- Ba2OsAlS6 (Fm-3m): MACE-MPA-0 (machine-learned potential) lowest optical-branch frequency at the BZ center (negative for an imaginary mode) -133.4 cm^-1
- WSeO6 (P4mm): MACE-MPA-0 (machine-learned potential) lowest optical-branch frequency at the BZ center (negative for an imaginary mode) -134.7 cm^-1
- tetragonal CuAuSb (P4/nmm): MACE-MPA-0 (machine-learned potential) (remark: doubtful: it relaxed to a cell whose proportions differ from the given one's by over 8%) lowest optical-branch frequency at the BZ center (negative for an imaginary mode) 39.47 cm^-1
- cubic Ge$_{2}$Si (Fm$\bar{3}$m), in the Ni$_{2}$Si lattice: PET-OMat-S (machine-learned potential) lowest optical-branch frequency at the BZ center (negative for an imaginary mode) 282.4 cm^-1
- cubic perovskite yttrium orthoaluminate: SevenNet-0+D3(BJ) (machine-learned potential) lowest optical-branch frequency at the BZ center (negative for an imaginary mode) -63.69 cm^-1
- beta-AlGaO$_{3}$, biaxially strained by +1.2% in the (010) plane: MACE-MPA-0+D3(BJ) (machine-learned potential) lowest optical-branch frequency at the BZ center (negative for an imaginary mode) 121.3 cm^-1
- tetragonal SnHfPb$_{2}$O$_{6}$ (I4mm): MACE-MPA-0 (machine-learned potential) lowest optical-branch frequency at the BZ center (negative for an imaginary mode) -78.37 cm^-1
- orthorhombic GaIn$_{2}$P$_{3}$ (Imm2), [001] axis strained by -2.4%, remaining dimensions unchanged: r2SCAN lowest optical-branch frequency at the BZ center (negative for an imaginary mode) 70.00 cm^-1
- orthorhombic bismuth oxide bromide (Pnma): PBEsol lowest optical-branch frequency at the BZ center (negative for an imaginary mode) 37.86 cm^-1, average high-frequency dielectric constant 6.742, directionally averaged long-wavelength refractive index 2.596 [expt.: BiOBr (layered BiOBr, P4/nmm): refractive index = 2.2 (nanostructure, at 1550 nm, in the basal plane, spectral ellipsometry)]
- TaNbN2 (P-6m2): PET-OMat-S (machine-learned potential) lowest optical-branch frequency at the BZ center (negative for an imaginary mode) 169.0 cm^-1
- alpha-nickel monosulfide (P6$_{3}$/mmc), under +2.4% shear between [11$\bar{2}$0] and [1$\bar{1}$00]: PBE lowest optical-branch frequency at the BZ center (negative for an imaginary mode) 76.29 cm^-1
- tetragonal InBSb$_{2}$ (P$\bar{4}$m2), biaxially strained by +1% in the (001) plane: PET-OMAD-S (machine-learned potential) lowest optical-branch frequency at the BZ center (negative for an imaginary mode) 72.19 cm^-1
- trigonal Hg$_{2}$Cd$_{2}$S$_{3}$Te (P3m1): MACE-MPA-0 (machine-learned potential) lowest optical-branch frequency at the BZ center (negative for an imaginary mode) 22.58 cm^-1
- AgWO3 (Pm-3m): PET-MAD-S 1.6 (machine-learned potential) lowest optical-branch frequency at the BZ center (negative for an imaginary mode) 95.30 cm^-1
- rutile GeO2 (P42/mnm), +2.25% shear strain between [110] and [001]: rigid-ion Morse (force field) lowest optical-branch frequency at the BZ center (negative for an imaginary mode) 215.0 cm^-1
- rhombohedral ZnPbS$_{2}$ (R$\bar{3}$m): PBEsol lowest optical-branch frequency at the BZ center (negative for an imaginary mode) 22.73 cm^-1
- rhombohedral GaAlN$_{2}$ (R$\bar{3}$m), in the ScGaN$_{2}$ lattice: r2SCAN lowest optical-branch frequency at the BZ center (negative for an imaginary mode) -54.77 cm^-1, average high-frequency dielectric constant 6.957, directionally averaged long-wavelength refractive index 2.638 [expt.: Al0.5Ga0.5N (alloy, P63mc): electronic permittivity = 4.4 (film, in the basal plane, infrared ellipsometry)]
- tetragonal TiHfPb$_{2}$O$_{6}$ (P4mm): MACE-MPA-0 (machine-learned potential) lowest optical-branch frequency at the BZ center (negative for an imaginary mode) 18.30 cm^-1
- Ag3SI (R3): PET-MAD-S 1.6 (machine-learned potential) lowest optical-branch frequency at the BZ center (negative for an imaginary mode) 30.22 cm^-1
- tin(II) telluride, 2D slab: LDA lowest optical-branch frequency at the BZ center (negative for an imaginary mode) 21.19 cm^-1
- half-Heusler yttrium platinum bismuthide, -0.8% axial strain in the [001] direction: MACE-MPA-0+D3(BJ) (machine-learned potential) lowest optical-branch frequency at the BZ center (negative for an imaginary mode) 120.7 cm^-1
- CoCu (P63/mmc): EAM (force field) lowest optical-branch frequency at the BZ center (negative for an imaginary mode) 79.27 cm^-1
- TaSbSe5 (I4mm): MACE-MPA-0 (machine-learned potential) lowest optical-branch frequency at the BZ center (negative for an imaginary mode) -40.26 cm^-1
- monoclinic In$_{3}$SbSe$_{3}$Te$_{3}$ (Pm): PBE+D3(BJ) lowest optical-branch frequency at the BZ center (negative for an imaginary mode) 40.28 cm^-1
- monoclinic Sn$_{2}$Cu$_{3}$Ag$_{3}$ (Pm): PET-MAD-S 1.6 (machine-learned potential) lowest optical-branch frequency at the BZ center (negative for an imaginary mode) 46.49 cm^-1
- Sc2RuFeO6 (R3): PET-OMat-S (machine-learned potential) lowest optical-branch frequency at the BZ center (negative for an imaginary mode) 170.7 cm^-1
- Sb$_{2}$SeTe$_{2}$, 2D slab: PET-OMat-S (machine-learned potential) lowest optical-branch frequency at the BZ center (negative for an imaginary mode) 47.02 cm^-1
- CaF2 (Fm-3m), +1% uniaxial strain along [001]: PBEsol lowest optical-branch frequency at the BZ center (negative for an imaginary mode) 250.2 cm^-1, average high-frequency dielectric constant 2.310 [expt.: unstrained CaF2 (Fm-3m): electronic permittivity = 2.06]
- CoCuSbP (P3m1): SevenNet-0 (machine-learned potential) lowest optical-branch frequency at the BZ center (negative for an imaginary mode) 48.53 cm^-1
- GaTe, sheet, +2.4% biaxial strain in its plane: PBE lowest optical-branch frequency at the BZ center (negative for an imaginary mode) 43.07 cm^-1
- SiGe (Ama2): r2SCAN lowest optical-branch frequency at the BZ center (negative for an imaginary mode) 71.62 cm^-1
- CoCuAl (I4mm): MACE-MPA-0 (machine-learned potential) lowest optical-branch frequency at the BZ center (negative for an imaginary mode) 178.0 cm^-1